Calculated properties

HSE06 hybrid DFT run on Ge2Ga2S5 in P-3m1, no. 164 finished: DOS within ~0.2 eV of EF = 0.051 states/eV per atom
MS0 run on orthorhombic perovskite calcium zirconate, ε_[010] = +1.6%, uniaxial finished: atomic volume = 13 Å3/atom; vs measured: unstrained CaZrO3 (Pnma): volume 12.87 Å³/atom (diffraction)
revTPSS run on Sn3Ge2C7 in P3m1, no. 156 finished: DOS within ~0.4 eV of EF = 0.081 states/eV per atom
PET-OMat-S (machine-learned potential) run on GaSb3P3As in Pm, no. 6 finished: minimum optical phonon frequency ω_min at the Γ point (imaginary modes negative) = 61.78 1/cm